Calculated properties

compound	symmetry	case	method	remark	result	experiment
Y2Cu7Al	P-4m2	Li substituting for Cu (site 2 of 5), 1 in 28	DFT-r2SCAN	-	unit-cell edge length a 3.817 Å; length of lattice vector c 10.97 Å; avg. dopant–NN distance (8 neighbors) 2.596 Å; relative variation of the volume per atom 0.414 %	-
Ca₂Cu₃Zn	Fmmm, orthorhombic	neutral Zn antisite on the Cu site (site 1 of 2), 36-atom host supercell, chemical potentials taken from the elemental phases	BEEF-vdW	doubtful: it includes the strain energy of another functional's geometry	E_form -0.1 eV	-
PtPdCuSn	I4̄m2, tetragonal	-	r2SCAN+rVV10	-	DOS near EF (about ±0.4 eV) 0.371 states/eV per atom	-
AlPSiS	P3m1	sheet, 2 layers	HSE06+D3	-	average nearest-neighbor distance ⟨dNN⟩ 2.282 Å; thickness excluding van der Waals radii 12.46 Å; average interlayer spacing 7.984 Å	-
ordered Cd₀.₇₅Hg₀.₂₅S	P4̄m2, tetragonal	Sb substituting for S (next to 4 Cd), 1-in-16 replacement	DFT-PBEsol	doubtful	total spin moment ms of the cell 0.333 μB; highest spin moment of any atom 0.097 μB	-
In₃Ga₂PAs₄	Cm, monoclinic	-	DFT-PBEsol	-	lowest zone-center optical phonon frequency (negative if imaginary) 47.70 cm-1	-
SrMg₂F₆	P3̄1m, trigonal	-	DFT-r2SCAN	doubtful: it includes the strain energy of another functional's geometry	heat of formation -4.0 eV per atom	-
beta-Ti₃Au	Pm3̄n, cubic	Mo substituting for Ti, 1-in-24 replacement	DFT-PBEsol	-	DOS near EF (about ±0.4 eV) 1.022 states/eV per atom	-
Au₄Al	Cmmm, orthorhombic	(010) surface, slab thickness = 4.9 Å	r2SCAN+SOC	doubtful	workfunction 4.8 eV	-
Zr₃Pd₅	P4/mmm, tetragonal	-	BEEF-vdW	doubtful: it includes the strain energy of another functional's geometry	heat of formation -0.7 eV per atom	-
wolframite-type scandium orthotantalate	-	Cd substituting for Sc, 1-in-4 replacement	DFT-HSE06	doubtful: the run may have ended in a false, metastable or unconverged electronic or spin state	calculated widest band gap in the vicinity of the Fermi level 4.699 eV; calculated energy of the lowest unoccupied state relative to the highest occupied state 0.000 eV	-
TiMo₃S₂Se₆	Cm, monoclinic	-	BEEF-vdW	-	DOS near EF (about ±0.4 eV) 0.341 states/eV per atom	-
Sc₄AgZnGa₂	R3̄m, rhombohedral	neutral Sc antisite on the Ga site, 32-atom host supercell, chemical potentials taken from the elemental phases	DFT-PBEsol	-	E_form 2.5 eV	-
C15 NbCr2	Fd-3m	-	DFT-r2SCAN	-	V/N 14 Å^3/atom	volume = 14.13 Å³/atom (diffraction)
CsCl-type ruthenium monosilicide	-	W substituting for Si, 1-in-16 replacement	DFT-HSE06	-	substitution energy 3.3 eV	-
Rb2SrCdAs2	P-4m2	neutral Cd-on-Sr antisite, 24-atom cell, from the pure elements	LAK	doubtful: it includes the strain energy of another functional's geometry	E_form 1.4 eV	-
HfZr₂N	Immm, orthorhombic	-	DFT-r2SCAN	-	V/N 18 Å^3/atom	-
Zr₂TiSn₂Se₁₀	P3m1, trigonal	neutral vacancy on the Se sublattice (site 7 of 10), 45-site supercell	r2SCAN+D3(BJ)	-	mean radial displacement of the defect's first coordination shell (positive outward) 0.052 Å; maximum host-atom displacement 0.575 Å	-
MgZn₂SeTe₂	P3m1, trigonal	neutral Zn self-interstitial, 24-atom host supercell, chemical potentials taken from the elemental phases	DFT-r2SCAN	-	E_form 2.3 eV	-
La₂Pd₆Al	P3̄m1, trigonal	-	SevenNet-l3i5 (machine-learned potential)	-	VRH shear modulus G 24.60 GPa; VRH Young's modulus 68.58 GPa; elastic stiffness constant C11 156.1 GPa; elastic stiffness constant C12 88.87 GPa; elastic stiffness constant C13 88.67 GPa; elastic stiffness constant C33 129.6 GPa	-
ScMnGe	P4/nmm	(001) surface, 20.2 Å film	optB86b-vdW	-	DOS near EF (about ±0.2 eV) 0.602 states/eV per atom; spin polarisation near the Fermi level -26.97 %; highest spin moment of any atom 2.102 μB	-
YCu₂Zn	Pnma, orthorhombic	(100) surface, slab thickness = 10.2 Å	DFT-r2SCAN	-	surface energy 1.5 J/m²	-
MgInAl	P4/nmm, tetragonal	(100) surface, slab thickness = 7.7 Å	DFT-HSE06	doubtful: it includes the strain energy of another functional's geometry	surface energy 0.6 J/m²	-
ordered CdS₀.₅Se₀.₅	Pmmn, orthorhombic	-	DFT-HSE06	-	calculated widest band gap in the vicinity of the Fermi level 0.630 eV; calculated energy of the lowest unoccupied state relative to the highest occupied state 0.630 eV	-
CaMgLa₄Zn₆	I4/mmm, tetragonal	-	DFT-HSE06	-	bulk modulus B 42 GPa	-
melilite-type Ba₂CoGe₂O₇	-	neutral Co antisite on the Ge site, 24-site supercell	DFT-HSE06	-	calculated energy of the lowest unoccupied state relative to the highest occupied state 0.765 eV; total spin moment ms of the cell 11 μB; highest spin moment of any atom 3.006 μB	-
TaIr5	Cmmm	(100) surface, 7.7 Å film	MS0	-	DOS near EF (about ±0.2 eV) 1.101 states/eV per atom	-
CaWO₄ (calcium wolframate)	P2/c, monoclinic	(010) surface, slab thickness = 11.5 Å	DFT-r2SCAN	-	electron affinity (EA) 3.6 eV	-
LaYCu₂O₄	P3̄m1, trigonal	(112̄0) surface, slab thickness = 3.7 Å	HISS+SOC	-	calculated VBM–CBM gap 4.3 eV	-
PbSnS₂	C2/m, monoclinic	neutral vacancy on the Sn sublattice (site 1 of 3), 48-site supercell	DFT-PBEsol	-	calculated energy of the lowest unoccupied state relative to the highest occupied state 0.000 eV	-
Hf₂ZrSiC₄	P3m1, trigonal	-	PET-OMat-S (machine-learned potential)	-	heat of formation -0.2 eV per atom	-
Pt₃Ni₂Al₃	P4mm, tetragonal	-	vdW-DF-C09	-	DOS near EF (about ±0.4 eV) 0.513 states/eV per atom	-